magnesium vanadium nitride (Mg4VN4) [P-43m], opposite spins on successive (111) layers; GGA-PBEsol; ρ 3.113 g/cm3; average nearest-neighbor distance 2.043 angstrom
rock-salt sodium bromide [Fm-3m], (001) biaxial strain, ε = -3.6%; GGA-PBEsol; ρ 3.463 g/cm3; average nearest-neighbor distance 2.860 angstrom; shortest bond length from Na to its first coordination sphere 2.860 angstrom; longest center-to-vertex distance in the Na coordination polyhedron 3.015 angstrom; strain perpendicular to the (001) plane 1.627 % [measured: unstrained NaBr (cubic, Fm-3m): density = 3.203 g/cm³ (298 K)]
lead tin niobium oxide (Pb2SnNb3O9) [P4/mmm]; GGA-PBEsol; ρ 8.061 g/cm3; average nearest-neighbor distance 2.180 angstrom; unit-cell edge length a 4.034 angstrom; c-axis lattice parameter 12.10 angstrom; average Nb-site bond length (6 nearest neighbors) 2.017 angstrom
sodium hafnium tungsten oxide (Na2HfWO6) [C2]; GGA-PBE; ρ 5.936 g/cm3; average nearest-neighbor distance 2.038 angstrom; unit-cell edge length a 5.248 angstrom; cell length b 9.770 angstrom; c-axis lattice parameter 5.630 angstrom; angle β between the conventional lattice vectors a and c 102.2 °
indium gallium aluminum sulfide (In2GaAlS6) [P-6m2]; GGA-PBE; ρ 4.012 g/cm3; average nearest-neighbor distance 2.461 angstrom; unit-cell edge length a 4.000 angstrom; c-axis lattice parameter 15.50 angstrom; S-site bond distance averaged over the first neighbor shell 2.498 angstrom
Ba2SrSn3O9 [Cmmm]; GGA-PBEsol; ρ 6.870 g/cm3; average nearest-neighbor distance 2.218 angstrom; unit-cell edge length a 5.818 angstrom; cell length b 17.43 angstrom; c-axis lattice parameter 4.110 angstrom; average Sn-site bond length (6 nearest neighbors) 2.056 angstrom
LaYSc2O6 [P4/mmm]; GGA-PBE; ρ 5.206 g/cm3; average nearest-neighbor distance 2.186 angstrom; unit-cell edge length a 5.716 angstrom; c-axis lattice parameter 4.039 angstrom; average Sc-site bond length (6 nearest neighbors) 2.020 angstrom
MnNiO2 [P4/mmm]; GGA-PBEsol; ρ 6.447 g/cm3; average nearest-neighbor distance 2.073 angstrom; unit-cell edge length a 3.008 angstrom; c-axis lattice parameter 4.146 angstrom; average Mn-site bond length (6 nearest neighbors) 2.109 angstrom
tungsten vanadium carbide (WVC) [Pna2_1]; r²SCAN; ρ 11.70 g/cm3; average nearest-neighbor distance 2.031 angstrom; unit-cell edge length a 5.120 angstrom; cell length b 5.937 angstrom; c-axis lattice parameter 4.607 angstrom; average V-site bond length (3 nearest neighbors) 2.055 angstrom
HfZrSe3Te3 [Pm]; PBE+D3(BJ); ρ 7.161 g/cm3; average nearest-neighbor distance 2.726 angstrom; unit-cell edge length a 5.740 angstrom; cell length b 3.754 angstrom; c-axis lattice parameter 9.664 angstrom; angle β between the conventional lattice vectors a and c 97.95 °
titanium tungsten silicide (Ti3W2Si3) [P6_3/mcm]; GGA-PBEsol; ρ 8.278 g/cm3; average nearest-neighbor distance 2.534 angstrom; unit-cell edge length a 7.357 angstrom; c-axis lattice parameter 5.096 angstrom; average Ti-site bond length (15 nearest neighbors) 2.964 angstrom
CaLiNiP2 [I-4m2]; GGA-PBEsol; ρ 3.847 g/cm3; average nearest-neighbor distance 2.425 angstrom; unit-cell edge length a 3.891 angstrom; c-axis lattice parameter 9.557 angstrom; average Li-site bond length (4 nearest neighbors) 2.319 angstrom
Cs2HfCl6 (cesium hexachlorohafnate) [Fm-3m]; GGA-PBE; ρ 3.517 g/cm3; average nearest-neighbor distance 2.766 angstrom; unit-cell edge length a 10.74 angstrom; average Hf-site bond length (6 nearest neighbors) 2.469 angstrom [measured: density = 3.9 g/cm³ (single crystal), a = 10.421 Å (300 K, powder X-ray diffraction)]
ScAlO3 [R-3c]; GGA-PBEsol; ρ 4.228 g/cm3; average nearest-neighbor distance 1.912 angstrom; unit-cell edge length a 5.124 angstrom; c-axis lattice parameter 12.43 angstrom; average Al-site bond length (6 nearest neighbors) 1.883 angstrom [measured: ScAlO3 (perovskite, Pnma): density = 4.28 g/cm³]
face-centered cubic wolfram; GGA-PBE; ρ 18.60 g/cm3; average nearest-neighbor distance 2.852 angstrom; unit-cell edge length a 4.034 angstrom; average W-site bond length (12 nearest neighbors) 2.852 angstrom [measured: W (Im-3m): density = 19.4 g/cm³ (298 K); W (γ (fcc, A1), Fm-3m): a = 4.13 Å (film, 298 K)]
PdPtGeSi [Pmn2_1]; GGA-PBE; ρ 10.47 g/cm3; average nearest-neighbor distance 2.493 angstrom; unit-cell edge length a 3.610 angstrom; cell length b 5.744 angstrom; c-axis lattice parameter 6.155 angstrom; average Pt-site bond length (10 nearest neighbors) 2.726 angstrom
intermetallic BaLu2Hf [P-6m2]; GGA-PBEsol; ρ 9.320 g/cm3; average nearest-neighbor distance 3.238 angstrom; unit-cell edge length a 3.432 angstrom; c-axis lattice parameter 11.63 angstrom; average Hf-site bond length (12 nearest neighbors) 3.303 angstrom
MgCdSn2O4 [P3m1]; GGA-PBE; ρ 5.040 g/cm3; average nearest-neighbor distance 2.143 angstrom; unit-cell edge length a 3.455 angstrom; c-axis lattice parameter 27.92 angstrom; average Sn-site bond length (4 nearest neighbors) 2.434 angstrom
baddeleyite-type TaNO; GGA-PBEsol; ρ 11.02 g/cm3; average nearest-neighbor distance 2.023 angstrom; unit-cell edge length a 4.958 angstrom; cell length b 5.028 angstrom; c-axis lattice parameter 5.178 angstrom; angle β between the conventional lattice vectors a and c 99.82 ° [measured: a = 4.967, b = 5.035, c = 5.183 Å (baddeleyite (monoclinic), 300 K, powder XRD, on the paper's own axes)]
intermetallic ZrCu [Pm-3m], (001) biaxial strain, ε = -1.5%; r²SCAN; ρ 7.490 g/cm3; average nearest-neighbor distance 2.815 angstrom; shortest bond length from Zr to its first coordination sphere 2.815 angstrom; longest center-to-vertex distance in the Zr coordination polyhedron 2.815 angstrom; strain perpendicular to the (001) plane 2.565 % [measured: unstrained ZrCu (amorphous): density = 7.3 g/cm³ (melt-spun metallic glass ribbon)]
intermetallic NiCdInZn [P4mm]; GGA-PBEsol; ρ 8.906 g/cm3; average nearest-neighbor distance 2.734 angstrom; unit-cell edge length a 3.379 angstrom; c-axis lattice parameter 5.737 angstrom; average Ni-site bond length (10 nearest neighbors) 2.778 angstrom
intermetallic CoRu [R-3m]; GGA-PBEsol (remark: not the ground state); ρ 11.21 g/cm3; average nearest-neighbor distance 2.540 angstrom; unit-cell edge length a 2.578 angstrom; c-axis lattice parameter 12.35 angstrom; average Ru-site bond length (12 nearest neighbors) 2.559 angstrom
intermetallic RuSn2 [P4_2/mnm]; GGA-PBEsol; ρ 8.009 g/cm3; average nearest-neighbor distance 2.588 angstrom; unit-cell edge length a 6.549 angstrom; c-axis lattice parameter 3.273 angstrom; average Sn-site bond length (6 nearest neighbors) 3.008 angstrom
intermetallic LiIn [P4/mmm]; GGA-PBEsol; ρ 5.419 g/cm3; average nearest-neighbor distance 2.895 angstrom; average Li-site bond length (12 nearest neighbors) 3.036 angstrom [measured: LiIn (Fd-3m): density = 5.158 g/cm³ (single crystal, 293 K)]
ordered PbSe0.5Te0.5 [R-3m]; GGA-PBEsol; ρ 8.363 g/cm3; average nearest-neighbor distance 3.102 angstrom; unit-cell edge length a 4.434 angstrom; c-axis lattice parameter 21.72 angstrom; average Pb-site bond length (6 nearest neighbors) 3.137 angstrom
ordered Cd0.875Hg0.125Se [Cm]; GGA-PBEsol; ρ 5.927 g/cm3; average nearest-neighbor distance 2.638 angstrom; unit-cell edge length a 14.09 angstrom; cell length b 8.625 angstrom; c-axis lattice parameter 7.469 angstrom; angle β between the conventional lattice vectors a and c 90.00 °
GeV7C7Sn [P3m1]; GGA-PBEsol; ρ 5.320 g/cm3; average nearest-neighbor distance 1.985 angstrom; unit-cell edge length a 3.343 angstrom; c-axis lattice parameter 20.39 angstrom; V-site bond distance averaged over the first neighbor shell 1.969 angstrom
hafnium niobium tin oxide (HfNbSn2O8) [P-4m2]; GGA-PBE; ρ 7.573 g/cm3; average nearest-neighbor distance 2.047 angstrom; unit-cell edge length a 3.591 angstrom; c-axis lattice parameter 10.83 angstrom; average Sn-site bond length (4 nearest neighbors) 2.079 angstrom
silver cadmium indium sulfide (AgCd2InS4) [Pmn2_1]; GGA-PBEsol; ρ 4.909 g/cm3; average nearest-neighbor distance 2.488 angstrom; unit-cell edge length a 8.222 angstrom; cell length b 7.072 angstrom; c-axis lattice parameter 6.698 angstrom; average In-site bond length (4 nearest neighbors) 2.472 angstrom
copper zinc oxide (CuZnO2) [P3m1]; GGA-PBEsol; ρ 5.795 g/cm3; average nearest-neighbor distance 1.941 angstrom; unit-cell edge length a 3.183 angstrom; c-axis lattice parameter 5.254 angstrom; minimum Cu–neighbor distance d_min 1.934 angstrom
intermetallic NbW5 [Cmmm]; DFT-LDA; ρ 17.80 g/cm3; average nearest-neighbor distance 2.718 angstrom; unit-cell edge length a 3.157 angstrom; cell length b 13.40 angstrom; c-axis lattice parameter 4.466 angstrom; average W-site bond length (8 nearest neighbors) 2.732 angstrom
cesium rubidium lead iodide (CsRbPb2I6) [P4/mmm]; GGA-PBEsol; ρ 4.772 g/cm3; average nearest-neighbor distance 3.373 angstrom; unit-cell edge length a 6.224 angstrom; c-axis lattice parameter 12.52 angstrom; average I-site bond length (2 nearest neighbors) 3.118 angstrom